[HSE06] Th4TiGe4MoN14 (space group P1): volume per atom = 14 Å³/atom
[PBEsol] Mo2GaB (space group P6_3/mmc): volume per atom = 13 Å³/atom
[r²SCAN] Ba8Pd3Pt2 (space group C2/m): volume per atom = 42 Å³/atom
[r²SCAN] V4Mo2Si5 (space group Ibam): volume per atom = 13 Å³/atom
[rev-vdW-DF2] In2Sn (space group P-3m1): volume per atom = 27 Å³/atom
[r²SCAN] Ti3Cu2O (space group P4132): volume per atom = 13 Å³/atom
[r²SCAN+rVV10] B2NOF7 (space group P1): volume per atom = 12 Å³/atom
[r²SCAN] LiZn14Pd4AlO20 (space group P-42m): volume per atom = 12 Å³/atom
[r²SCAN] Na2ZnSn5 (space group Cc): volume per atom = 28 Å³/atom
[r²SCAN+rVV10] Li2ScZrSb8O15N (space group C2): volume per atom = 16 Å³/atom
[r²SCAN+rVV10] AgAuSiSe3 (space group Cc): volume per atom = 24 Å³/atom
[r²SCAN] Ga4Al5BiSb6As2 (space group P1): volume per atom = 28 Å³/atom
[r²SCAN] Ba3(AsO4)2 (space group R-3m): volume per atom = 16 Å³/atom; vs experiment: volume 15.63 Å³/atom (diffraction)
[r²SCAN+U] MnSnGeO6 (space group P312): volume per atom = 10 Å³/atom
[r²SCAN] SmS2 (space group C2/m): volume per atom = 24 Å³/atom
[r²SCAN] Re8OsIr (space group Amm2): volume per atom = 15 Å³/atom
[r²SCAN] Rb3K3BaHfNb6O21 (space group R3): volume per atom = 13 Å³/atom
[r²SCAN+D4] CdCN2 (space group R-3m): volume per atom = 13 Å³/atom; vs experiment: volume 13.10 Å³/atom (diffraction)
[r²SCAN] LaRhO3 (space group Pnma): volume per atom = 13 Å³/atom; vs experiment: volume 12.43 Å³/atom (294 K, diffraction)
[r²SCAN] TaW (space group Cmmm): volume per atom = 17 Å³/atom
[r²SCAN+U] Ba3Ti3O8 (space group P-1): volume per atom = 14 Å³/atom
[r²SCAN] Al6As4O15 (space group C2/c): volume per atom = 13 Å³/atom
[r²SCAN] B35 CoSn: volume per atom = 17 Å³/atom
[r²SCAN] SiPS (space group Pbam): volume per atom = 21 Å³/atom
[HSE06+D3] alpha-GeSe: volume per atom = 23 Å³/atom; vs experiment: volume 22.57 Å³/atom (diffraction)
[r²SCAN] CaMg5Ta2O2N6 (space group Cm), no spin: volume per atom = 11 Å³/atom
[r²SCAN] Cu9Be5AuSi5S20 (space group I-4): volume per atom = 17 Å³/atom
[r²SCAN] Lu2I5Cl (space group C2): volume per atom = 54 Å³/atom
[r²SCAN] CoRuSi2 (space group R3): volume per atom = 12 Å³/atom
[HSE06+D3] MgBeP2S6 (space group P-31c): volume per atom = 18 Å³/atom
[r²SCAN] Li7Si2B18 (space group Amm2): volume per atom = 9 Å³/atom
[HSE06] LaB3O6 (space group Pca21): volume per atom = 9 Å³/atom; vs experiment: LaB3O6 (C2/c): volume 10.53 Å³/atom (diffraction)